ZrSiO4 (P6_3mc); GGA-PBEsol; volume 23 Å³/atom; vs measured: ZrSiO4 (I41/amd): volume = 10.99 Å³/atom (diffraction)
CsCl-type MgAu, -3% (111) biaxial strain; PET-OMat-S (machine-learned potential); volume 17 Å³/atom; vs measured: unstrained MgAu (Pm-3m): volume = 17.31 Å³/atom (diffraction)
In5Al2N7 (C2), -1.6% (001) biaxial strain; GGA-PBEsol; volume 14 Å³/atom
MgMo4Al (C2/m), +1.2% (001) biaxial strain; r²SCAN; volume 16 Å³/atom
Bi3SbSe3Te3 (Cm), +3% (001) biaxial strain; MACE-MPA-0 (machine-learned potential); volume 34 Å³/atom
zinc-blende Si0.5Ge0.5; GGA-PBEsol; volume 21 Å³/atom
HfMo5CN5 (P3m1), -1.5% biaxial strain in the (0001) plane; GGA-PBE; volume 10 Å³/atom
InLiO (P4/mmm); DFT-LDA; volume 13 Å³/atom
ordered Sn0.5Ge0.25Si0.25O2 (C2/m); rigid-ion Morse (force field); volume 10 Å³/atom
ordered Sn0.6Ge0.4 (P4/mbm), [110] axis strained uniaxially by +1%; DFT-LDA; volume 23 Å³/atom
B2 ZnAu (Pm-3m); PET-MAD-S 1.6 (machine-learned potential); volume 16 Å³/atom; vs measured: volume = 15.58 Å³/atom (diffraction)
Li2Ni3NbO8 (P63mc); PBE+U; volume 10 Å³/atom